NaY(SeO3)2 (Pna21): calculated and measured properties

### Volume
| source | value | notes |
|---|---|---|
| r²SCAN | 14.7 Å³/atom | calculated |
| r2SCAN+rVV10 | 14.25 Å³/atom | calculated |
| lab | 14.68 Å³/atom | diffraction |

### Density
| source | value | notes |
|---|---|---|
| r²SCAN | 4.13 g/cm³ | calculated |
| r2SCAN+rVV10 | 4.26 g/cm³ | calculated |
| lab | 4.132 g/cm³ | single crystal, calculated from X-ray cell, X-ray diffraction |